Ba2LaCu2TaO8 (P4/mmm): calculated and measured properties

Lattice constant c. Calculations give 12.06 Å with r²SCAN, 11.9 Å with GGA-PBEsol and 12.25 Å with GGA-PBE. Experiment gives 12.052 Å (diffraction).

Volume. Calculations give 13.59 Å³/atom with r²SCAN, 14.11 Å³/atom with MACE-MPA-0 (machine-learned potential), 13.59 Å³/atom with HSE and 13.3 Å³/atom with GGA-PBEsol. Experiment gives 13.55 Å³/atom (diffraction).

Lattice constant a. Calculations give 3.973 Å with r²SCAN, 3.954 Å with GGA-PBEsol and 4.004 Å with GGA-PBE. In the lab it is 3.967 Å (diffraction).